{"compound": "tetragonal GeO₈Sn₂Zr", "space_group": "I-4, tetragonal", "method": "rigid-ion Morse (force field)", "highest zone-centre vibration of the computed cell [cm⁻¹]": 876.9}
{"compound": "t-BaF₄Sn", "system": "ultrathin sheet, 1 layer", "method": "PBE+D3(BJ)", "calculated band gap [eV]": 4.2}
{"compound": "tetragonal SSeSr₂(110) slab", "space_group": "P4/mmm, tetragonal", "system": "12.4 Å film", "method": "HSE06@PBE", "ionization energy [eV]": 5.2}
{"compound": "zinc-blende BeTe(110) slab", "system": "5.9 Å film", "method": "GGA-PBEsol", "electron affinity [eV]": 4.4}
{"compound": "K3TaO8", "space_group": "I-42m", "system": "neutral K vacancy (4-fold site), 24-atom cell, from the pure elements", "method": "GGA-PBEsol", "defect formation energy [eV]": 4.0}
{"compound": "trigonal PtSeTe(11-20) slab", "space_group": "P3m1, trigonal", "system": "7.8 Å film", "method": "GGA-PBE", "work function [eV]": 4.9}
{"compound": "beta-Ga2O3", "space_group": "C2/m", "method": "GGA-PBEsol", "volume [Å³/atom]": 11, "measured": "volume = 10.44 Å³/atom (273 K, diffraction)"}
{"compound": "cubic AsIn₄Sb₃", "space_group": "P-43m, cubic", "system": "As_In⁰ defect, 32-atom cell, from the pure elements", "method": "LDA", "remark": "doubtful: it includes the strain energy of another functional's geometry", "defect formation energy [eV]": 1.3}
{"compound": "TiMoTe4", "space_group": "P-6m2", "system": "neutral O interstitial, 24-atom cell", "method": "rev-vdW-DF2", "largest shift of a host atom [Å]": 0.165}
{"compound": "MgTe", "space_group": "Fm-3m", "system": "(001) surface, 9.0 Å film", "method": "TPSS", "ionization energy [eV]": 5.1}
{"compound": "orthorhombic AgCuS(010) slab", "space_group": "Cmcm, orthorhombic", "system": "10.1 Å film", "method": "LDA", "surface energy [J/m2]": 0.6}
{"compound": "Ga", "space_group": "Cmce", "system": "(010) surface, 7.7 Å film", "method": "r²SCAN+D3(BJ)", "work function [eV]": 4.4, "measured": "Ga (Cmce): work function = 4.2 eV"}
{"compound": "W2Mo2Te3SSe4", "space_group": "Pm", "method": "revTPSS", "remark": "doubtful: it includes the strain energy of another functional's geometry", "energy of mixing from WMoS2Se2 and WMoTe2Se2 in the Pm structure [meV/atom]": 10.81}
{"compound": "monoclinic NbO₄Y(001) slab", "space_group": "P2/c, monoclinic", "system": "7.9 Å film", "method": "GGA-PBEsol", "ionization energy [eV]": 7.2}
{"compound": "trigonal AlGe₂S₅Sb", "space_group": "P3m1, trigonal", "system": "ultrathin sheet, 1 layer", "method": "HSE06@PBE", "remark": "doubtful", "ionization energy [eV]": 5.1}
{"compound": "Ni4GeSi3", "space_group": "R3", "method": "AM05", "volume [Å³/atom]": 11}